Q: What does r2SCAN+rVV10 give for BC$_3$Ca$_2$N$_3$ (P1)?
A: The net magnetic moment μ is 0.00 Bohr magnetons per atom.

Task: estimate the GGA-PBE result for Gd$_3$Ni$_2$ (P-4c2).
Answer: net magnetic moment μ 0.00 Bohr magnetons per atom
Measurements on Gd3Ni2 (C2/m) find a net moment of 4.2 μB/atom (at 5 K, by magnetisation, on a polycrystal).

Task: estimate the r2SCAN+D4 result for 1T'''-molybdenum disulphide.
Answer: net magnetic moment μ 0.00 Bohr magnetons per atom

Task: estimate the PBE+U result for F$_6$NiRe (R-3).
Answer: net magnetic moment μ 0.12 Bohr magnetons per atom

Q: What does r2SCAN+rVV10 give for CoLi$_2$S$_2$ (P4$_2$/nmc)?
A: The net magnetic moment μ is 0.00 Bohr magnetons per atom.

Q: What does r²SCAN give for HgPd (P2$_1$3)?
A: The net magnetic moment μ is 0.00 Bohr magnetons per atom.

Q: What does r²SCAN give for CoGa$_4$LuZn (Cmmm)?
A: The net magnetic moment μ is 0.00 Bohr magnetons per atom.

Task: estimate the r²SCAN result for BaMnRuP2 (P4/nmm).
Answer: net magnetic moment μ 0.00 Bohr magnetons per atom

Task: estimate the r²SCAN result for O$_6$TeW (R-3).
Answer: net magnetic moment μ 0.00 Bohr magnetons per atom

Task: estimate the GGA-PBE result for B$_8$Ti$_3$ (C2/m).
Answer: net magnetic moment μ 0.00 Bohr magnetons per atom

Task: estimate the r²SCAN result for NiSi$_3$Sr$_2$ (P6/mmm).
Answer: net magnetic moment μ 0.00 Bohr magnetons per atom

Q: What does GGA-PBEsol give for aluminum orthoborate (AlBO$_3$) (C2/c)?
A: The net magnetic moment μ is 0.00 Bohr magnetons per atom.

Q: What does r²SCAN give for Ca$_2$O$_8$Zr$_3$ (R-3m)?
A: The net magnetic moment μ is 0.00 Bohr magnetons per atom.

Task: estimate the r²SCAN result for KSb(AsO4)2 (C2/m).
Answer: net magnetic moment μ 0.00 Bohr magnetons per atom

Q: What does r2SCAN+D4 give for Au6IBr3 (Cmcm)?
A: The net magnetic moment μ is 0.00 Bohr magnetons per atom.

Q: What does r²SCAN give for samarium orthoantimonate (SmSbO$_4$) (P2/c) (remark: 4f moments left out)?
A: The net magnetic moment μ is 0.00 Bohr magnetons per atom.

Task: estimate the r²SCAN result for MoNbNi$_6$ (Pmm2).
Answer: net magnetic moment μ 0.00 Bohr magnetons per atom

Q: What does r²SCAN give for Ba3Se2Cl2 (R-3m)?
A: The net magnetic moment μ is 0.00 Bohr magnetons per atom.

Task: estimate the r²SCAN result for monoclinic Sr2IrNbO6 (P21/m, monoclinic).
Answer: net magnetic moment μ 0.00 Bohr magnetons per atom

Task: estimate the r2SCANh result for Li$_2$S$_4$SiZn (I-4).
Answer: net magnetic moment μ 0.00 Bohr magnetons per atom

Q: What does r2SCAN+rVV10 give for Be$_4$C$_3$Ta (R-3m)?
A: The net magnetic moment μ is 0.00 Bohr magnetons per atom.

Q: What does r2SCAN+U give for F$_4$NaTi (P2$_1$/c)?
A: The net magnetic moment μ is 0.00 Bohr magnetons per atom.

Q: What does r²SCAN give for CaNa$_2$O$_2$ (Cc)?
A: The net magnetic moment μ is 0.00 Bohr magnetons per atom.

Q: What does r²SCAN give for Sr2PtIrO5 (P4/mmm) (remark: the magnetic order is undecided)?
A: The net magnetic moment μ is 0.00 Bohr magnetons per atom.